Calculated properties

Compound; Symmetry; Method; Remark; Magnetic moment [μB/atom]; lab value
Rh2Sr3Sb2; Pbcm; r2SCAN+rVV10; -; 0.00; -
SnIn15O24; R-3; r2SCAN; -; 0.00; -
Rb2Al2Sb3; C2/m; r2SCAN+rVV10; -; 0.00; -
Nb3MoSe8; Pm; rev-vdW-DF2; -; 0.00; -
ScYSrTe4; P2/m; HSE06+D3; -; 0.00; -
ZnSO4·H2O; C2/c; r2SCAN+rVV10; -; 0.00; -
Cu3Ni2Ca; Cmmm; r2SCAN; -; 0.00; -
La4AsTe7; P-4m2; r2SCAN; -; 0.00; -
Zn12W11MoO48; C2; r2SCANh; -; 0.00; -
Zn8Mg23PbS32; P-42m; r2SCANh; -; 0.00; -
Pt9Y2Ge3; C2/c; r2SCAN; -; 0.00; -
Cr2MnO8; C2/m; r2SCAN+rVV10; -; 0.00; -
Zn3P2S8; P-4n2; r2SCAN; -; 0.00; -
Co12Y2P7; P-6; r2SCAN; -; 0.44; saturation moment per atom 0.1762 μB (powder, 1.4 K, pulsed-field magnetisation up to 56 T)
MnZn7Mg24Te32; P-43m; r2SCAN+rVV10; the magnetic order is undecided; 0.08; -
Sc5S2; C2/c; LDA; -; 0.00; -
CaTi2SnO6; Pmn21; HSE06; -; 0.00; -
Pt3Nb5; Cmmm; r2SCAN; -; 0.00; -
ZnBi7Ge8Te20; P3m1; r2SCAN+D4; -; 0.00; -
BiTeSe; C2/m; r2SCAN+D4; -; 0.00; -
Sn7ZrBa16S32; P1; r2SCAN+rVV10; -; 0.00; -
Ba2IrO4; I4/mmm; r2SCAN; the magnetic order is undecided; 0.12; -
SnGaSrH; P3m1; r2SCAN+rVV10; -; 0.00; -
Co7Ti6; R-3m; r2SCAN; -; 0.45; -
Na2AgP; Cmcm; r2SCAN+rVV10; -; 0.00; -
HgTi8Sn7F48; Fm-3m; PBE0; -; 0.00; -
CsYGeS4; P21; r2SCAN; -; 0.00; -
TcHg7Tl16Te16; P1; r2SCAN; -; 0.00; -
PdTlF6; P-1; r2SCAN+rVV10; -; 0.00; -
SrN6; Fddd; r2SCAN; -; 0.00; -
Sr2NbO4; I4/mmm; r2SCAN+rVV10; -; 0.00; -
LiAlSe2; I-42d; r2SCAN; -; 0.00; -